Within r²SCAN+U+rVV10, monoclinic manganese titanium chloride (MnTiCl<sub>4</sub>) (space group P2/m) is found to have a mass density of 2.96 g/cm3 and an energy above the lowest-energy combination of other phases of -1 meV atom⁻¹.
Within PBE, Na4(BO3)Cl (space group R3m) is found to have a mean atomic volume of 19.0 Å3/atom.
monoclinic HfBr<sub>2</sub>F (space group C2/m) was studied in r²SCAN+rVV10, where its formation energy equals -2.27 eV/atom.
hexagonal Fe-Ni-Be compound Fe<sub>2</sub>NiBe<sub>3</sub> (space group P6<sub>3</sub>/mmc) was studied in PBE, where its formation energy equals -0.23 eV/atom.
Within r²SCAN+rVV10, Na2PdBr6 (space group R-3) is found to have a mass density of 4.32 g/cm3, an energy above the lowest-energy combination of other phases of 7 meV atom⁻¹ and an atomization energy per atom of 2.69 eV/atom.
Within r2SCAN, monoclinic copper zinc oxide (CuZnO<sub>2</sub>) (space group C2/m) is found to have a mass density of 6.67 g/cm3 and an energy above the lowest-energy combination of other phases of 89 meV atom⁻¹.
Measurements on K3GaF6 (Fm-3m) find a volume of 16.26 Å³/atom (diffraction). Within PBE, cubic tripotassium hexafluorogallate (space group Fm-3m) is found to have a mean atomic volume of 17.4 Å3/atom.
Within HSE06, RbBS3 (space group P21/c) is found to have a calculated band gap of 3.47 eV.
Experimentally, Cr3Pt (Pm-3n) has a volume of 13.03 Å³/atom (diffraction). Within r2SCAN, orthorhombic Cr-Pt compound Cr<sub>3</sub>Pt (space group Cmcm) is found to have a mean atomic volume of 14.3 Å3/atom.
Within r2SCAN, half-Heusler LiMgBi (space group F-43m) is found to have a mass density of 5.13 g/cm3, an energy above the lowest-energy combination of other phases of -80 meV atom⁻¹ and an atomization energy per atom of 2.40 eV/atom.
Within PBE, Sr2B6O11 (space group P1) is found to have a mean atomic volume of 11.7 Å3/atom.
tetragonal BaNbO<sub>3</sub>Br (space group I4mm) was studied in r²SCAN+rVV10, where its mean atomic volume equals 18.5 Å3/atom.
tetragonal vanadium nickel antimonide (V<sub>4</sub>Ni<sub>5</sub>Sb<sub>5</sub>) (space group I-4) was studied in r²SCAN+rVV10, where its formation energy equals -0.24 eV/atom.
Within r2SCAN, cubic sodium perchlorate (space group P-43m) is found to have a calculated band gap of 6.05 eV.
cubic PtGeS (space group P2<sub>1</sub>3) was studied in PBE, where its formation energy equals -0.58 eV/atom.
Within r2SCAN, trigonal Ti-Nb-Mo compound TiNbMo (space group P-3m1) is found to have a mass density of 7.85 g/cm3, an energy above the lowest-energy combination of other phases of 0 meV atom⁻¹, an atomization energy per atom of 5.66 eV/atom and a DOS at E<sub>F</sub> of 1.12 per eV per atom.
orthorhombic rubidium platinum sulfide (Rb<sub>2</sub>Pt<sub>3</sub>S<sub>4</sub>) (space group Fddd) was studied in r2SCAN, where its mass density equals 6.43 g/cm3, its energy above the lowest-energy combination of other phases equals -3 meV atom⁻¹ and its atomization energy per atom equals 4.23 eV/atom.
orthorhombic Sc<sub>2</sub>Se<sub>2</sub>IBr (space group Pmm2) was studied in HSE06, where its calculated smallest direct band-gap energy E<sub>g</sub>,dir equals 2.34 eV.
Within r²SCAN+D4, monoclinic ThTe<sub>2</sub>I<sub>2</sub> (space group C2/m) is found to have a mass density of 6.00 g/cm3 and an energy above the lowest-energy combination of other phases of -14 meV atom⁻¹.
monoclinic sodium silver aluminum sulfide (NaAgAl<sub>2</sub>S<sub>4</sub>) (space group Pc) was studied in r²SCAN+rVV10, where its formation energy equals -1.14 eV/atom.
CeFe4Al8 (space group I4/mmm) was studied in PBEsol, where its log10(T<sub>K</sub> in K) equals 3.5, its probability of the Ce 4f⁰ configuration (Kondo model) equals 39 % and its 4f hybridization strength averaged over the 3 eV below the Fermi level equals 141 meV.
tetragonal Cd<sub>2</sub>SiS<sub>4</sub> (space group I-42m) was studied in r2SCAN, where its mass density equals 3.65 g/cm3, its energy above the lowest-energy combination of other phases equals -1 meV atom⁻¹ and its atomization energy per atom equals 3.46 eV/atom.
Within r2SCAN, CoCu2Be2 (space group P4/mmm) is found to have a total magnetic moment per atom of 0.00 Bohr magnetons per atom.
ordered WBr1.5Cl1.5 (space group Pmmn) was studied in r²SCAN+U+rVV10, where its calculated smallest direct band-gap energy E<sub>g</sub>,dir equals 3.68 eV.